sodium metasilicate (Cmc2₁) was studied in DFT-LDA, where its volume equals 12.2 Å³ per atom. Experiment gives Na2SiO3 (Cmc21) a volume of 12.58 Å³/atom (diffraction). MgCu2-type Al₂Sc was studied in HSEsol, where its volume equals 17.7 Å³ per atom. Within rVV10, rubidium tetrachloroaurate (C2/c) is found to have a volume of 28.3 Å³ per atom. In the lab, it shows a volume of 29.33 Å³/atom (diffraction). In₃Lu₅ (P6₃/mcm) was studied in PBE0, where its volume equals 27.4 Å³ per atom. Within DFT (PBEsol), cadmium stannate (Pbam) is found to have a volume of 12.6 Å³ per atom. In the lab, it shows a volume of 12.51 Å³/atom (diffraction). Within LAK, filled skutterudite P₁₂PrRu₄ is found to have a volume of 15.8 Å³ per atom. Within HSEsol, yttrium orthovanadate (I4₁/amd) is found to have a volume of 12.9 Å³ per atom. In experiments on it, the volume is 13.28 Å³/atom (diffraction). lanthanum oxybromide (P4/nmm) was studied in DFT (PBEsol), where its volume equals 20.7 Å³ per atom. When it is measured, the volume is 21.31 Å³/atom (diffraction).